Simulation summary

orthorhombic NaGe3P3 [#26] by hybrid DFT (HSE06) -> theoretical direct band gap 2.05 eV
triclinic K3Si3B2O10Cl [#1] by hybrid DFT (HSE06) -> theoretical direct band gap 6.68 eV
tetragonal Cr2TlNaO8 [#82] by hybrid DFT (HSE06) -> theoretical direct band gap 1.85 eV
trigonal Ga2K2Sb2O7 [#164] by hybrid DFT (HSE06) -> theoretical direct band gap 4.66 eV
rhombohedral AgRhC2O6 [#148] by hybrid DFT (HSE06) -> theoretical direct band gap 3.57 eV
tetragonal VTl2CsO4 [#121] by hybrid DFT (HSE06) -> theoretical direct band gap 1.80 eV
tetragonal CsAsH2 [#127] by r2SCAN+rVV10 -> theoretical direct band gap 1.56 eV
monoclinic Mg2Te3O8 [#15] by hybrid DFT (HSE06) -> theoretical direct band gap 4.96 eV, theoretical band gap with SOC 4.90 eV, mass density 4.84 g/cm^3, energy above the lowest-energy combination of other phases -28 meV/atom
monoclinic Si2SBr2 [#12] by hybrid DFT (HSE06) -> theoretical direct band gap 1.71 eV
marcasite-type RuP2 [#58] by hybrid DFT (HSE06) -> theoretical direct band gap 1.78 eV
CsLaO2 [P63/mmc] by hybrid DFT (HSE06) -> theoretical direct band gap 4.32 eV
BaGeN2 [Cmce] by hybrid DFT (HSE06) -> theoretical direct band gap 3.41 eV
ZrO2 [Pca21] by hybrid DFT (HSE06) -> theoretical direct band gap 5.63 eV; vs measured: ZrO2 (monoclinic, P21/c): smallest direct gap = 5.3 eV (electron energy loss spectroscopy)
K2BeGeSe4 [I-42m] by r2SCAN+rVV10 -> theoretical direct band gap 2.30 eV
α-AgMgSb by DFT (r2SCAN) -> theoretical direct band gap 0.64 eV
KAuO2 [Pmmm] by hybrid DFT (HSE06) -> theoretical direct band gap 3.41 eV, theoretical band gap with SOC 2.94 eV
Zr3SiO8 [I-42m] by DFT (r2SCAN) -> theoretical direct band gap 4.68 eV
rhombohedral ZnAgLuS3 [#160] by hybrid DFT (HSE06) -> theoretical direct band gap 2.72 eV
SrGaGeH [P3m1] by hybrid DFT (HSE06) -> theoretical direct band gap 1.25 eV, mass density 4.98 g/cm^3
orthorhombic SnCdLi2S4 [#31] by hybrid DFT (HSE06) -> theoretical direct band gap 3.10 eV; vs measured: optical gap = 3.26 eV (diffuse-reflectance spectroscopy)
monoclinic Li2BAsO4 [#9] by DFT (r2SCAN) -> theoretical direct band gap 5.01 eV
GaSnSbO6 [P312] by hybrid DFT (HSE06) -> theoretical direct band gap 2.89 eV, mass density 6.78 g/cm^3, energy above the lowest-energy combination of other phases 153 meV/atom
cubic ordered Cs0.5Na0.5F [#225] by r2SCAN+rVV10 -> theoretical direct band gap 6.26 eV
Ba3In2MoO9 [P-3m1] by hybrid DFT (HSE06) -> theoretical direct band gap 3.05 eV